| Formula | Symmetry | Theory | Volume [Å³/atom] | experiment |
|---|---|---|---|---|
| SrH2PbO2Br2 | Cm | r²SCAN | 19.6 | - |
| ZrAgIn | Cmcm | r²SCAN | 20.4 | - |
| Rh2CuPb | Fm-3m | HSEsol+SOC | 14.8 | - |
| Al2Ru | P4/mmm | LDA | 13.5 | - |
| ordered Ga0.8Al0.2Sb | I-4m2 | optB88-vdW | 30.5 | - |
| Ba2Mg2CuAg | Imma | HSE06 | 32.2 | - |
| NaHF2 | R-3m | LDA | 10.9 | volume 11.98 Å³/atom (diffraction) |
| NbV2C2 | R-3m | r2SCAN-L | 11.2 | - |